First-principles data

barium metatantalate (C2/m), W$_{Ta}$, 1 in 12 | PBEsol (remark: doubtful: two programs disagree under PBEsol) | highest spin moment of any atom: 0.377 Bohr magnetons
MgMoF$_{6}$ (R$\bar{3}$) | HSE06 | highest spin moment of any atom: 1.726 Bohr magnetons
Sr$_{3}$LaRuZnO$_{8}$ (Amm2) | r2SCAN | highest spin moment of any atom: 2.011 Bohr magnetons
InNiO$_{3}$ (R3c) | HSE06 | highest spin moment of any atom: 1.210 Bohr magnetons
Ca$_{5}$MnP$_{4}$ (Cm), (010) facet, 4.0 Å film | r2SCAN (remark: not the ground state) | highest spin moment of any atom: 4.145 Bohr magnetons
Rb2Mn3Se4 (Ibam) | HLE16 (remark: not the ground state) | highest spin moment of any atom: 4.561 Bohr magnetons
V$_{2}$GeO$_{6}$ (C2/m), (100) facet, 6.9 Å film | HSE06 | highest spin moment of any atom: 0.866 Bohr magnetons
Ba$_{2}$UCuO$_{6}$ (I4/m), (100) facet, 5.7 Å film | PBEsol (remark: doubtful: the result may have an error that comes from the set-up or the analysis) | highest spin moment of any atom: 0.446 Bohr magnetons
RuAgF$_{6}$ (R$\bar{3}$) | SCAN | highest spin moment of any atom: 2.058 Bohr magnetons
barium lanthanum ruthenium oxide (Ba₂LaRuO₆) (#148) | r2SCAN | highest spin moment of any atom: 2.099 Bohr magnetons; vs experiment: Ba2LaRuO6 (P-1): ordered moment 1.96 μB (powder, for Ru, neutron diffraction)
Cs$_{2}$Ni$_{3}$S$_{4}$ (Fmmm), (110) facet, 10.1 Å film | HISS | highest spin moment of any atom: 0.826 Bohr magnetons
CaCoSb2, (101) film, about 8 Å thick (on the ordered crystal's own axes) | TASK (remark: doubtful) | highest spin moment of any atom: 1.501 Bohr magnetons
RbKMoCl4Br2 (C2) | HISS | highest spin moment of any atom: 1.549 Bohr magnetons
Ca$_{2}$Ru$_{3}$O$_{8}$ (P1) | r2SCAN | highest spin moment of any atom: 1.303 Bohr magnetons
VPt$_{3}$SSe$_{7}$ (Pm) | HISS | highest spin moment of any atom: 1.870 Bohr magnetons
VS$_{2}$N$_{3}$Br$_{2}$ (P$\bar{1}$), neutral S$_{N}$ (site 2 of 3), 32-atom cell | rVV10 (remark: doubtful: differences from other cells or methods may come from unequal k-meshes, smearings or other settings) | highest spin moment of any atom: 0.783 Bohr magnetons